Simulation summary

With HISS, we obtain for Cu₂AsTe (P-6m2, no. 187) a calculated bandgap of 0.00 eV.
With HSE06+D3(BJ), we obtain for Ga₂Ag₂STe₃ (P3m1, no. 156) a ΔHf of -0.03 eV atom⁻¹.
With r2SCAN, we obtain for Li3SbS4 (I-42m) a volume per atom of 21.8 Å^3/atom.
With HSE06, we obtain for Al₃RhHf₂ (R-3m, no. 166) a calculated bandgap of 0.00 eV.
Calculations on NbLaSe₄ (P2/c, no. 13) with r²SCAN+D3(BJ) yield a calculated Eg^dir of 0.912 eV.
With r2SCAN, we obtain for Co₄Si (I4/m, no. 87) a frequency of the lowest Γ-point optical mode (negative values denote imaginary frequencies) of 180.9 cm⁻¹.
With LDA+U, we obtain for scheelite-type SrMoO4 (I41/a) (remark: without LO-TO splitting) a highest phonon wavenumber at q = 0 (without LO–TO splitting) of 900 cm⁻¹. Experiment gives SrMoO4 (I41/a) a highest zone-centre phonon of 888 cm⁻¹ (spontaneous Raman).
With HSEsol, we obtain for ZnIn3BiTe4 (P1) a calculated bandgap of 1.11 eV.
Calculations on V₂CAl (R-3m, no. 166) with r2SCAN yield a crystal density of 4.845 g/cc, a nearest-neighbor distance averaged over all atoms of 2.198 Å, a unit cell dimension a of 2.894 Å, a unit-cell parameter c of 19.98 Å and a ⟨dNN⟩ (Al site, 12-fold coordination) of 2.838 Å. Measurements on V2CAl (P63/mmc) find a density of 4.81 g/cm³ (polycrystal).
With r2SCAN, we obtain for AlRh₂Li (Fm-3m, no. 225) (in the unit cell of MnRh₂Al) a calculated bandgap of 0.00 eV.
Calculations on AlCuTa (P4/nmm, no. 129) with r2SCAN yield a density of states within about 0.2 eV of the Fermi energy of 0.495 states/eV per atom, an orientationally averaged unscreened plasma frequency of 4.625 eV, an in-plane Drude plasma frequency of 5.236 eV, a Drude plasma frequency for light polarized along c of 3.060 eV, a direction-averaged ρλ of 12.17 10⁻¹⁶ Ω m² and a resistivity–mean free path product in the basal plane of 9.640 10⁻¹⁶ Ω m².
Calculations on r-BN (R3m) (at 4 GPa) with GAM yield a calculated bandgap of 4.34 eV. Experiment gives BN (3-layer polytype, R3m) at ambient pressure an optical gap of 5.95 eV (8 K, micro-photoluminescence).
Calculations on Pb₂AgLiBr₆ (R3, no. 146) with PBEsol yield an electron effective mass of 1.09 m_0.
With AM05, we obtain for Ga₂NbZr₃N₂ (P3m1, no. 156) (in the unit cell of Ti₃NbGa₂N₂) a density of states within about 0.2 eV of the Fermi energy of 0.407 states/eV per atom.
Calculations on rhombohedral tungsten disulfide (uniaxial ε_[1-100] = +2.4%, ε⊥ = 0) with GFN1-xTB (tight binding) (remark: doubtful: it relaxed to a cell whose proportions differ from the given one's by over 8%) yield an energy relative to the unstrained structure of 5.983 meV per atom and a σ (uniaxial, tension positive) of 4.571 GPa.
Calculations on W₂Ni₂TiHf (Imm2, no. 44) with r2SCAN yield a ΔHf of -0.06 eV atom⁻¹.
With PBEsol, we obtain for HfGe (Fm-3m, no. 225) (remark: doubtful: two programs disagree under PBEsol) a room-temperature resistivity of 33.0 μΩ-cm. When HfGe (Pnma) is measured, the resistivity is 160 μΩ cm (polycrystal, 293 K, four-probe).
With vdW-DF-cx, we obtain for Li2ZnBrCl3 (Cm) a ΔH_mix relative to Li₂ZnBr₄ (P-42m) and Li₂ZnCl₄ (P-42m) of 1.47 meV per atom.
With r2SCAN, we obtain for TiNiP (P-6m2) a calculated bandgap of 0.00 eV.
Calculations on MoWSe₄ (P-6m2, no. 187) with HSE06 yield a calculated bandgap of 1.48 eV. Experimentally, Mo0.5W0.5Se2 (monolayer, P63/mmc) has an optical gap of 1.65 eV (monolayer, 12 K, photoluminescence).
Calculations on Be₂Si₂PSb₃ (C2, no. 5) with WC yield a ΔHf of -0.01 eV atom⁻¹.
With PBEsol, we obtain for Fr6H2BrCl3 (Cm) (-3% biaxial strain in the (100) plane) a frequency of the lowest Γ-point optical mode (negative values denote imaginary frequencies) of 21.05 cm⁻¹, an ε∞ (isotropic average) of 2.960 and a long-wavelength index of refraction (isotropic average) of 1.720.
With r2SCAN, we obtain for SnCuAsSe (R3m, no. 160) a volume per atom of 24.4 Å^3/atom.
Calculations on La₂MgSiO₆ (I4/m, no. 87) ((001) plane strained biaxially by +1.2%) with PBEsol yield a frequency of the lowest Γ-point optical mode (negative values denote imaginary frequencies) of -70.25 cm⁻¹, an ε∞ (isotropic average) of 4.750, a long-wavelength index of refraction (isotropic average) of 2.179 and a birefringence n∥ − n⊥ relative to the optic axis of 0.033.